DFT results

crystal	symmetry	case	method	remark	theoretical band gap [eV]	measured
FeSb2	Pnnm, #58	Pnn2 starting structure	LDA	-	0.00	band gap = 0.03 eV (single crystal, thermally activated resistivity)
YTaO4	P-4m2, #115	-	PW91	-	2.36	YTaO4 (P2/c): optical gap = 5.1 eV (at an unstated temperature, from absorption and luminescence, on a powder)
ordered In0.75Al0.25P0.5As0.5	R3m, #160	-0.75% axial strain in the [1-100] direction	PBE	-	0.30	-
ZnGeAs2	Pna21	-	PBE+U	-	0.17	ZnGeAs2 (I-42d): band gap = 1.15 eV
CdGeP2 chalcopyrite	-	-	LDA	-	0.75	band gap = 1.8 eV (chalcopyrite, 298 K)
ordered Sn0.5Si1.5GeC	Pm, #6	-	r2SCAN	-	0.00	-
GdZnPO	R-3m, #166	-	PBEsol	-	0.48	-
ordered Ta0.5Nb0.5As0.375P0.625	Pm, #6	+1.6% axial strain in the [100] direction	WC	-	0.00	-
ordered Y3Sc0.5Al0.5N4	P2/m, #10	-	rSCAN	-	0.56	-
ordered LaCI0.5Br0.5	-	2D slab	PBE	-	0.00	-
GaAl2N3	Immm	+1% biaxial strain in the (001) plane	r2SCAN	-	3.07	GaAl2N3 (alloy, P63mc): band gap = 4.87 eV (film, optical transmittance and reflectance)
GaAl2Sb3	Imm2, #44	+2.25% axial strain in the [010] direction	PBEsol	-	0.69	-
BaPbZr2O6	Amm2	-	HSE06@PBE	-	5.16	-
GeYSbS4	I-4m2, #119	-	SCAN	-	0.22	-
ZrVP	Pnma	-1% biaxial strain in the (100) plane	PBE	-	0.00	-
CsCl-type RbF	-	-	PBE	-	5.89	RbF (Fm-3m): band gap = 10.0 eV (approximate value)
Lu4IrAuAg2	R-3m	-3.6% uniaxial strain along [0001], other dimensions held	LDA	-	0.00	-
HfTiZr2O8	I-42m	+2.25% biaxial strain in the (001) plane, other dimensions held	B3LYP	-	5.24	-
BiInO2S	I4mm, #107	-	HSE06	-	1.09	-
ordered W0.5Mo0.5Se3	-	2D slab	HSEsol	-	0.00	-
CaV2O6	C2/m	-	PBEsol+U	-	2.91	-
Mg2ZnP2	I4/mmm, #139	-	r2SCAN+D3(BJ)	doubtful: the gap is so narrow that the bands may be crossed or inverted	0.12	-
ordered NiGe0.5Si0.5	P21/c, #14	-	WC	-	0.00	-
LaAlO3	I4/mcm, #140	-	PBE0@PBE	-	5.95	LaAlO3 (phase not stated): band gap = 5.8 eV
H2TeO3	P1, #1	-	GW (G0W0@PBE)	-	5.16	-
LiMgAgSn	F-43m, #216	-	PBEsol	-	0.00	-
MgCdZnO3	Cm, #8	+0.5% (001) biaxial strain	HSE06@PBE	-	2.30	-
Co3PdPt3	R3	-	PBEsol	-	0.00	-
YSiGeNbS8	I-4m2, #119	(001) biaxial strain, ε∥ = -3%, ε⊥ = 0	LDA	-	0.77	-
Mg3SbH3	Pm-3m, #221	-	HSE06	-	2.17	-
ordered Sn0.125Ge0.125Si0.75	R3m, #160	-	HSE06	-	0.75	-
RbNaSeO4	P-3m1, #164	-	HSE06@PBE	-	5.58	-